Calculated properties

MgSn2O5 (Cmcm, #63) / AFQMC on the volume (with the RPA's size correction) / bulk modulus from auxiliary-field quantum Monte Carlo 152.5 GPa / V_0 (AFQMC) 12.90 Å3/atom / auxiliary-field quantum Monte Carlo correction to the volume -0.6 %
Cd2GeO4 (Fd-3m, #227) / AFQMC on the volume (with the RPA's size correction) / bulk modulus from auxiliary-field quantum Monte Carlo 179 GPa / V_0 (AFQMC) 12.41 Å3/atom / auxiliary-field quantum Monte Carlo correction to the volume -0.9 % [lab value: Cd2GeO4 (Pnma): volume = 13.54 Å³/atom (diffraction)]
Ruddlesden-Popper Sr2TiO4 (I4/mmm, #139) / AFQMC on the volume (with the RPA's size correction) / bulk modulus from auxiliary-field quantum Monte Carlo 132.4 GPa / V_0 (AFQMC) 13.54 Å3/atom / auxiliary-field quantum Monte Carlo correction to the volume -0.4 % [lab value: volume = 13.58 Å³/atom (diffraction)]
MgCdTi2O6 (R3, #146) / AFQMC on the volume (with the RPA's size correction) / bulk modulus from auxiliary-field quantum Monte Carlo 163.2 GPa / V_0 (AFQMC) 10.92 Å3/atom / auxiliary-field quantum Monte Carlo correction to the volume -0.5 %
double perovskite Ba2ScNbO6 (Fm-3m, #225) / AFQMC on the volume (with the RPA's size correction) / bulk modulus from auxiliary-field quantum Monte Carlo 168.4 GPa / V_0 (AFQMC) 13.85 Å3/atom / auxiliary-field quantum Monte Carlo correction to the volume -0.9 %
CaAg2Te2 (P-3m1, #164) / AFQMC on the volume (with the RPA's size correction) / bulk modulus from auxiliary-field quantum Monte Carlo 44.5 GPa / V_0 (AFQMC) 27.47 Å3/atom / auxiliary-field quantum Monte Carlo correction to the volume -0.5 %
cubic antiperovskite Sr3AsN / AFQMC on the volume (with the RPA's size correction and r2SCAN's curve) / bulk modulus from auxiliary-field quantum Monte Carlo 51.9 GPa / V_0 (AFQMC) 26.19 Å3/atom
chalcopyrite CuAlS2 (I-42d, #122) / AFQMC on the volume (with the RPA's size correction and r2SCAN's curve) / bulk modulus from auxiliary-field quantum Monte Carlo 83.8 GPa / V_0 (AFQMC) 18.49 Å3/atom [lab value: bulk modulus = 94 GPa (chalcopyrite), volume = 18.38 Å³/atom (diffraction)]
orthorhombic MgGeN2 (Pna21) / AFQMC on the volume (with the RPA's size correction) / bulk modulus from auxiliary-field quantum Monte Carlo 156.7 GPa / V_0 (AFQMC) 11.82 Å3/atom / auxiliary-field quantum Monte Carlo correction to the volume 0.7 %
Ag2ZnSnS4 (I-42m, #121) / AFQMC on the volume (with the RPA's size correction) / bulk modulus from auxiliary-field quantum Monte Carlo 60.2 GPa / V_0 (AFQMC) 22.75 Å3/atom / auxiliary-field quantum Monte Carlo correction to the volume -0.7 %
scheelite-type NaYMo2O8 (I-4, #82) / AFQMC on the volume (with the RPA's size correction) / bulk modulus from auxiliary-field quantum Monte Carlo 96.6 GPa / V_0 (AFQMC) 12.56 Å3/atom / auxiliary-field quantum Monte Carlo correction to the volume -0.3 %
In2GeS (I-42d, #122) / AFQMC on the volume (with the RPA's size correction) / bulk modulus from auxiliary-field quantum Monte Carlo 60.1 GPa / V_0 (AFQMC) 27.18 Å3/atom / auxiliary-field quantum Monte Carlo correction to the volume -2.2 %
ZnGaAlO4 (Imma, #74) / AFQMC on the volume (with the RPA's size correction) / bulk modulus from auxiliary-field quantum Monte Carlo 207 GPa / V_0 (AFQMC) 9.94 Å3/atom / auxiliary-field quantum Monte Carlo correction to the volume 0.7 %
ZnInAlS4 (I-4, #82) / AFQMC on the volume (with the RPA's size correction) / bulk modulus from auxiliary-field quantum Monte Carlo 46.9 GPa / V_0 (AFQMC) 22.28 Å3/atom / auxiliary-field quantum Monte Carlo correction to the volume -1.9 %
NaSbF6 (Fm-3m) / AFQMC on the volume (with the RPA's size correction) / bulk modulus from auxiliary-field quantum Monte Carlo 31 GPa / V_0 (AFQMC) 17.72 Å3/atom / auxiliary-field quantum Monte Carlo correction to the volume -1.4 % [lab value: volume = 17.13 Å³/atom (diffraction)]
AgMg2GaS4 (I-42m) / AFQMC on the volume (with the RPA's size correction) / bulk modulus from auxiliary-field quantum Monte Carlo 66.1 GPa / V_0 (AFQMC) 21.92 Å3/atom / auxiliary-field quantum Monte Carlo correction to the volume -0.9 %
LiGeBO4 (I-4, #82) / AFQMC on the volume (with the RPA's size correction) / bulk modulus from auxiliary-field quantum Monte Carlo 92.1 GPa / V_0 (AFQMC) 10.00 Å3/atom / auxiliary-field quantum Monte Carlo correction to the volume 0.2 % [lab value: volume = 9.99 Å³/atom (diffraction)]
KLiCdO2 (C2/m, #12) / AFQMC on the volume (with the RPA's size correction) / bulk modulus from auxiliary-field quantum Monte Carlo 48.2 GPa / V_0 (AFQMC) 14.54 Å3/atom / auxiliary-field quantum Monte Carlo correction to the volume -0.5 %
Sr2MgTeO6 (C2/m, #12) / AFQMC on the volume (with the RPA's size correction) / bulk modulus from auxiliary-field quantum Monte Carlo 141.6 GPa / V_0 (AFQMC) 12.35 Å3/atom / auxiliary-field quantum Monte Carlo correction to the volume -0.7 %
GaAlAsP (R3m) / AFQMC on the volume (with the RPA's size correction) / bulk modulus from auxiliary-field quantum Monte Carlo 85.4 GPa / V_0 (AFQMC) 21.51 Å3/atom / auxiliary-field quantum Monte Carlo correction to the volume -0.4 %
Ca2SbF (Pmmn, #59) / AFQMC on the volume (with the RPA's size correction) / bulk modulus from auxiliary-field quantum Monte Carlo 47.9 GPa / V_0 (AFQMC) 25.27 Å3/atom / auxiliary-field quantum Monte Carlo correction to the volume -0.3 %
ZB GaAs / AFQMC on the volume (with the RPA's size correction) / bulk modulus from auxiliary-field quantum Monte Carlo 87 GPa / V_0 (AFQMC) 22.54 Å3/atom / auxiliary-field quantum Monte Carlo correction to the volume -0.9 % [lab value: bulk modulus = 75.5 GPa, volume = 22.59 Å³/atom (diffraction)]
Mg2AsF (Pmmn, #59) / AFQMC on the volume (with the RPA's size correction) / bulk modulus from auxiliary-field quantum Monte Carlo 72.6 GPa / V_0 (AFQMC) 16.62 Å3/atom / auxiliary-field quantum Monte Carlo correction to the volume 0.3 %